Computed values

ScYAl$_2$O$_6$ (P$\bar{3}$m1, no. 164) by PBEsol -> ε(0) 17.1
ordered Cd$_{0.25}$Mg$_{0.75}$Te (Pmm2, no. 25) by PBEsol -> ε(0) 8.7
ordered Ge$_{1.5}$Si$_{1.5}$N$_4$ (R3, no. 146), -0.75% (0001) biaxial strain by PBEsol -> ε(0) 10.6
B4 magnesium selenide, uniaxial strain ε = -0.75% along [1$\bar{1}$00] by PBEsol -> ε(0) 7.3
calcium carbide (I4/mmm, no. 139), -1.2% (110) biaxial strain by PBEsol -> ε(0) 10.0
Y3AlO6 (R3) by PBEsol -> ε(0) 16.3
H$_8$NC$_3$Cl (P2$_1$/c, no. 14), uniaxial strain ε = +1.2% along [010] by r2SCAN -> ε(0) 4.1
LiZrRhGe (F-43m) by PBEsol -> ε(0) 28.3
BeZn$_5$S$_5$Se (P3m1, no. 156) by PBEsol -> ε(0) 8.9
Mg$_2$ZnO$_3$ (I4/mmm, no. 139), +0.5% (100) biaxial strain by PBEsol -> ε(0) 14.1
NaH6PO6 (P212121), at 5 GPa by r2SCAN -> ε(0) 5.6
MgSc2S4 (Fd-3m), -1.5% uniaxial strain along [001] by PBEsol -> ε(0) 15.7
MgZnTe$_2$O$_8$ (P2, no. 3), fixed MgZnW$_2$O$_8$ cell by PBEsol -> ε(0) 12.0
C$_4$F$_4$S$_3$ (P$\bar{1}$, no. 2) by r2SCAN+D3(BJ) -> ε(0) 3.4
InAlO3 (R3c), -1.5% biaxial strain in the (0001) plane, other dimensions held by r2SCAN -> ε(0) 12.0
Ag$_2$HgBr$_2$I$_2$ (P1, no. 1) by PBEsol (remark: doubtful) -> ε(0) 9.2
In2CN2O2 (P63/mmc) by PBEsol -> ε(0) 19.4
alpha-gallium oxide by PBEsol -> ε(0) 15.0 [experiment: Ga2O3 (alpha, corundum, R-3c): static permittivity 12.14 (film, in the basal plane, 300 K, infrared ellipsometry with LST relation)]
lutetium scandate (R3c, no. 161) by r2SCAN -> ε(0) 16.8
Ba$_2$PbTiO$_6$ (Fm$\bar{3}$m, no. 225), +1% (001) biaxial strain by PBEsol -> ε(0) 57.4
ordered Ge$_{0.25}$Si$_{0.75}$O$_2$ (P2/m, no. 10) by PBEsol -> ε(0) 11.4
FrAg$_2$CuS$_2$ (C2/m, no. 12) by PBEsol -> ε(0) 7.3
CuAu-ordered GaP$_{0.5}$As$_{0.5}$ (P$\bar{4}$m2, no. 115), +2% biaxial strain in (001), no Poisson relaxation by PBEsol (remark: doubtful: the k-mesh, or the interpolation on it, may be too coarse) -> ε(0) 15.6
BaPdO$_3$ (P6$_3$mc, no. 186) by PBEsol -> ε(0) 14.9
Cs2U2O7 (C2/m), +2.25% biaxial strain in the (001) plane, other dimensions held by PBEsol -> ε(0) 17.4
Ir$_4$Sb$_4$TeS$_3$ (R3, no. 146) by PBEsol -> ε(0) 23.9
21H-SiC (P3m1), -1.5% biaxial strain in the (0001) plane by PBEsol -> ε(0) 10.5 [experiment: unstrained SiC (phase not stated): static permittivity 10 (labelled high frequency)]
MgCd2ZnTe4 (Pmm2) by PBEsol (remark: doubtful) -> ε(0) 10.7
Fr$_2$PdH$_4$ (I4/mmm, no. 139) by PBEsol -> ε(0) 6.6
LiBSe$_2$ (I$\bar{4}$2d, no. 122) by PBEsol -> ε(0) 8.5
BaSn3O4 (P-62c) by PBEsol -> ε(0) 15.0
ordered GaP$_{0.75}$As$_{0.25}$ (R3m, no. 160) by r2SCAN -> ε(0) 11.8